First-principles data

Crystal	Space group	Case	Method	Result	measured
D019 Ti3In	P63/mmc	-0.5% biaxial strain in the (0001) plane	DFT (r2SCAN)	N(E) within ~0.2 eV of EF 0.867 states/eV per atom; strain energy 0.941 meV/atom; mean biaxial stress (tension positive) -1.216 GPa	-
Li4Sr4Bi3Sb	I4mm	+0.75% axial strain in the [100] direction	GLLB-SC	harmonic average of the effective mass of holes over crystal directions 0.247 mₑ	-
KCdCO3H	P-6m2	at the lattice parameters of KCdCO3F	DFT (LDA)	harmonic average of the effective mass of holes over crystal directions 1.258 mₑ	-
C22F14	C2/m	at 4 GPa	HSE06+D3	theoretical lowest direct bandgap 3.054 eV	C22F14 (P21/c): band gap = 2.5 eV (film, 10 nm)
ScTiRu	P-62m	-	hybrid DFT (HSE06)	theoretical bandgap energy 0.0 eV	-
L21 NbCo2Al	-	at a pressure of 2 GPa	DFT-PBEsol	N(E) within ~0.2 eV of EF 0.391 states/eV per atom; average vF 2.943 10⁵ m/s; largest on-site spin moment 0.987 μB	NbCo2Al (Fm-3m) at ambient pressure: ordered moment = 0.67 μB (for Co)
AlNbO4	Cmcm	-	sX-LDA	theoretical bandgap energy 5.1 eV	-
PbSnBeSe3	I4mm	-	BEEF-vdW	volume 27 Å³ per atom	-